Calculated properties

- ZrSnS4, sheet: HSEsol electron affinity 6.23 eV
- Zr2Ti2NbN5 (space group Immm), at 4 GPa: DFT (PBEsol) mean density of states in a window of roughly ±0.2 eV centred on EF 0.396 states/eV per atom
- La₂MnVO₆ (space group P4/mmm): DFT (PBE) mean density of states in a window of roughly ±0.2 eV centred on EF 0.428 states/eV per atom, spin polarization near EF 25.20 %, highest spin moment of any atom 3.125 Bohr magnetons
- CsFe₄O₅F (space group C2/m): PBE+U total magnetic moment per atom 0.00 μ_B/atom
- HfSn₄S₁₀ (space group P3̄m1): rVV10 V/N 23.4 Å³ per atom
- Hf₂ZrCN₂ (space group I4/mmm), biaxial ε∥ = -1.6%, (001) plane: DFT (PBE) mean density of states in a window of roughly ±0.2 eV centred on EF 0.235 states/eV per atom, strain energy Es 12.81 meV per atom, mean biaxial stress (tension positive) -10.69 GPa
- ordered Ge₀.₂Si₀.₈C (space group I4̄): MS2 (remark: doubtful: it includes the strain energy of another functional's geometry) E_f -0.16 eV/atom
- ordered Si₀.₂₅Ge₀.₇₅ (space group P6̄m2), -1% uniaxial deformation along [11̄00]: DFT (PBEsol) strain energy Es 0.873 meV per atom, σ (uniaxial, tension positive) -1.206 GPa
- BaSnHf₂O₆ (space group Pmm2), biaxial ε∥ = +0.8%, (001) plane: DFT (PBEsol) effective mass of electrons 0.91 m₀
- ordered In₀.₈Al₀.₂Sb (space group R3m): PET-MAD-S 1.6+D3(BJ) (machine-learned potential) V/N 33.3 Å³ per atom
- B2 PdTi (space group Pm-3m): MACE-MPA-0 (machine-learned potential) second-order elastic constant C11 93.58 GPa, second-order elastic constant C12 137.7 GPa, second-order elastic constant C44 45.04 GPa
- rock-salt NaCl (space group Fm-3m): r2SCAN+D3(BJ)-ATM (remark: without LO-TO splitting) ω_max(Γ) 183 cm^-1; vs experimental value: NaCl (Fm-3m): highest zone-centre phonon = 164 cm⁻¹ (film, far-infrared transmission)
- Sc2AlN3 (space group Immm), -0.5% biaxial strain in the (001) plane: PW91 computed lowest direct bandgap 1.582 eV
- Ca₂TiNbO₆ (space group P4/mmm): DFT (PBEsol) (remark: without LO-TO splitting) ω_max(Γ) 738 cm^-1
- ordered Na₀.₅Li₀.₅NbO₃ (space group R3): DFT (PBE) V/N 12.4 Å³ per atom
- SnSiO4 (space group P-3m1): hybrid DFT (HSE06) computed lowest direct bandgap 3.647 eV
- Bi2Br2ClI3, sheet: DFT (PBE) E_f -0.78 eV/atom
- fluorite-type PtGa2 (space group Fm-3m): rSCAN (remark: doubtful: it includes the strain energy of another functional's geometry) E_f -0.62 eV/atom
- NiPdSi₂ (space group P2₁), biaxial ε∥ = +4.5%, (100) plane: DFT (r2SCAN) V/N 13.1 Å³ per atom
- AsFeO₃ (space group R3m): DFT (LDA) hole effective mass (harmonic mean over directions) 1.505 m₀, highest spin moment of any atom 3.910 Bohr magnetons
- Zr₃CN₂ (space group C2/m): PET-OMAD-S (machine-learned potential) E_f -1.68 eV/atom
- LuScTa2O8 (space group P2), +1.5% uniaxial strain along [001]: DFT (PBE) a-axis lattice constant 4.906 angstrom, cell parameter along the b axis 5.776 angstrom, lattice parameter c 5.294 angstrom, calculated density 7.865 g cm⁻³, average nearest-neighbor distance 1.983 angstrom, minimum first-shell distance around Lu 2.189 angstrom
- chromium(III) telluride (Cr₂Te₃) (space group R3̄), +2.4% uniaxial deformation along [0001]: DFT (LDA) V/N 22.0 Å³ per atom; vs experimental value: unstrained Cr2Te3 (P-31c): volume = 24.27 Å³/atom (diffraction)
- ordered Sc₀.₅Al₀.₅N (space group Pna2₁): PET-MAD-S 1.6+D3(BJ) (machine-learned potential) E_f -1.81 eV/atom
- HInO₂ (space group Pmn2₁), -1.5% uniaxial deformation along [001]: DFT (PBEsol) maximum distance from O to its first-shell neighbors 1.399 angstrom, average strain perpendicular to the loading direction 0.475 %
- MnP-type FeAs (space group Pnma), +1.6% biaxial strain in the (001) plane, other dimensions held: DFT (PBEsol) average nearest-neighbor distance 2.322 angstrom, minimum first-shell distance around As 2.322 angstrom, maximum distance from As to its first-shell neighbors 2.474 angstrom
- Sn3Ge3N8 (space group P-6): DFT (PBE) computed energy band gap 0.90 eV
- ordered Hf₀.₅Ti₀.₅O₂ (space group Pmn2₁), [001], [010] shear strain component = +3.38%: WC computed energy band gap 3.42 eV; vs experimental value: Hf0.5Ti0.5O2 (orthorhombic, Pbcn): optical gap = 3.42 eV (nanostructure, nanocrystalline sputtered film, allowed indirect transition, optical transmission)
- In2SbBi (space group P4mm): PBE+D3(BJ) V/N 28.5 Å³ per atom
- YCuOSe (space group R3m): MACE-MPA-0 (machine-learned potential) K0 76 GPa
- cubic BTO (space group Pm3̄m): GW (G0W0 from PBE) computed lowest direct bandgap 3.174 eV; vs experimental value: band gap = 3.41 eV (thermal gap from high-temperature equilibrium conductivity (above 600 C), conductivity minimum vs PO2)
- Ti3Sn (space group Pm-3m), -0.75% uniaxial strain along [001]: DFT (PBE) lowest optical-branch frequency at the BZ center (negative for an imaginary mode) 154.9 cm^-1